Mg₂PbS₃ (magnesium lead sulfide) (space group No. 164); MACE-MPA-0 (machine-learned potential); frequency of the lowest Γ-point optical mode (negative values denote imaginary frequencies) 61.45 cm^-1
BaPd2O4 (space group P21/m); MACE-MPA-0 (machine-learned potential); bulk modulus K 68 GPa
MoPF₆ (space group No. 148); mBJ; magnetization M 0.38 μB/atom
WMn₂Ge (tungsten manganese germanide) (space group No. 123), biaxial ε∥ = +2.25%, (001) plane; SevenNet-0 (machine-learned potential) (remark: doubtful: it relaxed to a cell whose proportions differ from the given one's by over 8%); E_strained − E_unstrained 5.692 meV/atom; average of the two in-plane principal stresses (tension taken as positive) 2.971 GPa
Au, +1.2% uniaxial deformation along [110]; MS1; V/N 16.9 Å³/atom [measured: unstrained Au (Fm-3m): volume 16.96 Å³/atom (diffraction)]
C₄H₄N₈ (space group No. 14), under 4 GPa pressure; HISS; average electron effective mass 1.27 m₀
ordered Zr₂CTe₀.₅Se₀.₅ (space group No. 187); r2SCAN+rVV10; formation energy -1.27 eV per atom
ilmenite CdSnO₃ (space group No. 148), +1.2% uniaxial deformation along [11̄00]; r2SCAN+D3(BJ)-ATM (remark: doubtful); orientationally averaged effective hole mass (harmonic average) 2.834 m₀
intermetallic Co₅Al₄Pb (space group No. 123); GGA-PBEsol; magnetization M 0.03 μB/atom
Na2Mo2O7 (space group P-1); HSE06 hybrid DFT; computed minimum direct band gap 4.861 eV; G_Hill 12.27 GPa; aggregate Young's modulus Y (VRH) 33.49 GPa; Poisson's ratio (Voigt–Reuss–Hill average) 0.365; polycrystalline longitudinal sound velocity 3.973 km/s; vt (polycrystal) 1.833 km/s
Pd4Cu5 (space group Immm); MACE-MPA-0 (machine-learned potential); frequency of the lowest Γ-point optical mode (negative values denote imaginary frequencies) 32.67 cm^-1
ordered Nb₃As₀.₇₅P₀.₂₅ (space group No. 202); PET-MAD-S 1.6 (machine-learned potential) (remark: without LO-TO splitting); ω_max(Γ) 264 cm^-1
NbW4PtAl2 (space group Pm); rVV10; V/N 16.2 Å³/atom
intermetallic Ta₁₁Mo (space group No. 71); r2SCAN+SOC; average DOS within approximately ±0.4 eV of the Fermi level 1.193 states/eV per atom
NbOBrI₂ (space group No. 12); r2SCAN+D3(BJ); V/N 29.4 Å³/atom
CoCu2 (space group P-3m1), +3% biaxial strain in the (0001) plane, other dimensions held; DFT-LDA; average DOS within approximately ±0.2 eV of the Fermi level 0.868 states/eV per atom; average electron speed at the Fermi level 3.618 10⁵ m/s; spin polarization around the Fermi energy -58.62 %; largest local magnetic moment (spin contribution) 1.521 μB; magnetocrystalline anisotropy K per atom (K > 0 for an easy axis) 0.010 meV/atom; Ku 0.142 MJ/m³
Cu₂NiSnO₄ (copper nickel tin oxide) (space group No. 10), udud magnetic order; GGA-PBEsol; nearest-neighbor distance averaged over all atoms 1.881 Å
C20H14N4 (space group P-1); CAM-B3LYP; computed minimum direct band gap 5.517 eV
LaMnRuP₂ (lanthanum manganese ruthenium phosphide) (space group No. 22); HSE06 hybrid DFT; computed band gap Eg 0.00 eV
CsTlVF₂Br₄ (space group No. 119); MS2; largest local magnetic moment (spin contribution) 0.947 μB
intermetallic Nb₈Cr (space group No. 139); mBEEF; computed band gap Eg 0.00 eV
TaSn₃Te₈ (tantalum tin telluride) (space group No. 164); rev-vdW-DF2; average DOS within approximately ±0.4 eV of the Fermi level 0.629 states/eV per atom
BaCa2MgSi2O8 (space group P-3m1); GGA-PBEsol (remark: doubtful); orientationally averaged effective hole mass (harmonic average) 1.804 m₀
Co5Al4Ge (space group P4/mmm); PBEsol+DMFT; largest screened d-shell local moment in the paramagnetic phase 0.288 μB; largest instantaneous d-shell magnetic moment 1.341 μB; quasiparticle mass enhancement 1/Z 1.488